Calculated properties

Crystal & Space group & Case & measured & Method & Remark & Result \\
\hline
(100) AlZnPd4 surface & Pmn21 & 6.1 Å film & - & GGA-PBE & doubtful: it includes the strain energy of another functional's geometry & γ_surf 1.42 J/m² \\
Ta2WSi6 & C222 & (001) surface, 13.0 Å film & - & GGA-PBEsol & - & γ_surf 2.48 J/m² \\
pilsenite (Bi4Te3) & R-3m & - & a = 4.451, c = 41.888 Å (rhombohedral natural superlattice of Bi2Te3 quintuple layers and Bi bilayers, hexagonal setting, quoted crystal structure determination), density 8.45 g/cm³ (pilsenite) & GGA-PBEsol & - & lattice constant a 4.442 Å; cell length c 41.43 Å; ρ_calc 8.574 g/cm^3; mean distance to the closest neighbouring atom 3.094 Å; minimum distance between any two atoms 3.055 Å \\
Al4PAs3 & Amm2 & neutral Al vacancy (next to 3 As and 1 P), 32-atom cell & - & HSE06 & doubtful: the moment doesn't fit the electron count, so bands are partly filled on this k-mesh & calculated largest Eg near the Fermi energy 1.088 eV; calculated gap between the highest occupied and lowest unoccupied levels 0.000 eV; M_tot per cell 1.995 Bohr magnetons; maximum local spin moment 0.275 Bohr magnetons \\
(0001) Cd2EuAs2 surface & P-3m1 & 14.2 Å film & - & r²SCAN & - & maximum local spin moment 6.836 Bohr magnetons \\
AlLiK8P4 & C2/m & - & - & GGA-PBEsol & doubtful: it includes the strain energy of another functional's geometry & formation energy -0.31 eV atom⁻¹ \\
Zr2CN & C2/m & - & - & r²SCAN & - & DOS within ~0.4 eV of EF 0.264 states/eV per atom \\
(100) CeAsS surface & P4/nmm & 3.9 Å film & - & CHGNet 0.3.0 (machine-learned potential) & - & γ_surf 0.41 J/m² \\
Au5Ba & P6/mmm & La dopant on a Ba site (La_Ba), 1 in 6 & - & GGA-PBEsol & - & substitution energy E_sub -0.01 eV \\
(110) rocksalt TiC surface & Fm-3m & 12.3 Å film & - & WC & - & DOS within ~0.2 eV of EF 0.365 states/eV per atom \\
(11-20) CuCoSi4 surface & R-3m & 7.8 Å film & - & GGA-PBE & - & electron work function 4.57 eV \\
Sn2GeSi & P3m1 & neutral Sn vacancy (next to 1 Ge and 3 Sn), 32-atom cell & - & r²SCAN & - & DOS within ~0.4 eV of EF 0.249 states/eV per atom \\
GaIn2Se3 & P1 & ultrathin sheet, 1 layer & - & r²SCAN & - & calculated smallest valence-to-conduction band gap at the same k-point 2.238 eV \\
(010) SnGeSb2Te5 surface & Cm & 6.2 Å film & - & r²SCAN & - & mean distance to the closest neighbouring atom 2.782 Å; slab thickness between the outermost nuclei 3.593 Å; minimum distance between any two atoms 2.695 Å \\
HgAuTeI & Pmma & - & - & PET-OMAD-S (machine-learned potential) & - & formation energy -0.12 eV atom⁻¹ \\
PdNb2S3Se3 & Cm & sheet, 2 layers & - & r²SCAN+D3(BJ) & - & mean distance to the closest neighbouring atom 2.440 Å; thickness between the outermost atoms 9.542 Å; average interlayer spacing 6.028 Å \\
(100) Ca2Sr2SiGe surface & Pmn21 & 7.4 Å film & - & PW91 & - & conduction band minimum below the vacuum level 2.96 eV \\
AlGaBi2Sb4 & I-42m & - & - & PET-MAD-S 1.6 (machine-learned potential) & - & formation energy 0.10 eV atom⁻¹ \\
AlGaP2 & R3m & - & - & GGA-PBE & - & cell volume per atom 20.9 A^3/atom \\
Na3Rb & Fm-3m & - & - & PET-OMat-S (machine-learned potential) & - & cell volume per atom 48.5 A^3/atom \\
InSc5Ga2N8 & P1 & - & - & PET-MAD-S 1.6+D3(BJ) (machine-learned potential) & - & bulk elastic modulus 142 GPa \\
alpha-cristobalite SiO2 & - & - & - & GGA-PBE & - & frequency of the highest optical mode at Γ in the computed cell 1173 1/cm \\
ZnCo2Fe & P4/mmm & - & - & GGA-PBE & - & magnetic moment per atom 1.26 μ_B/atom \\
Ga4PtRhLi2 & R-3m & - & - & PET-MAD-S 1.6 (machine-learned potential) & - & formation energy -0.63 eV atom⁻¹ \\